First-principles data

compound, space group, system, method, E_f [eV/atom], measured
VZn3, "Pm-3m, #221", -, GGA-PBE, -0.05, -
N2S5O4I4, C2, -, r2SCAN+D3, -0.13, -
ZrNi2ZnBi2, "P-4m2, #115", -, r²SCAN, -0.25, -
Tb4N2Se3, C2/m, -, r²SCAN, -2.13, -
Rh9Te, "P4/nmm, #129", without spin polarization, GGA-PBE, -0.04, -
NdNiAs, P63/mmc, -, GGA-PBE, -1.03, -
Na4(BO3)Cl, R3m, -, GGA-PBE, -1.80, -
TlBiSI2, "P2_1/m, #11", -, rev-vdW-DF2, -0.50, -
ZnBe2N2, P63mc, -, r2SCANh, -0.79, -
K2PdSb2, Cmcm, no spin, r²SCAN, -0.59, -
Ca2LaBiO6, "P2_1, #4", -, GGA-PBE, -2.41, -
KLiPbO2, Cm, -, HSE06+D3, -1.43, -
Ba2Cu3O4Cl2, "I4/mmm, #139", -, r2SCAN+rVV10, -1.81, -
LiMnSb, P4222, -, r2SCAN+rVV10, -0.44, -
potassium tantalate, "Ima2, #46", -, r²SCAN, -2.85, "KTaO3 (perovskite, Pm-3m): formation enthalpy -1408 kJ/mol (powder, calorimetry)"
MnIrAs, P-62m, -, r2SCAN+rVV10, -0.33, -
RbBi2BrF6, "Cmmm, #65", -, r2SCAN+rVV10, -2.54, -
KCuS, "P6_3/mmc, #194", -, r2SCAN+rVV10, -0.84, -
sodium metavanadate, "C2/c, #15", -, r²SCAN, -2.35, "NaVO3 (monoclinic, C2/c): formation enthalpy -1145 kJ/mol (298 K)"
BeV2N4, I-4, no spin, r²SCAN, -0.77, -
Na2TiO3, "I4_122, #98", -, r²SCAN, -2.40, Na2TiO3 (A): formation enthalpy -1576.1 kJ/mol (298 K)
YZr2Nb2Fe8, P6/mmm, -, r²SCAN, -0.03, -
niobium(III) oxide, "R-3c, #167", -, GGA-PBEsol, -2.26, -
WBe5, "F-43m, #216", -, r²SCAN, 0.16, -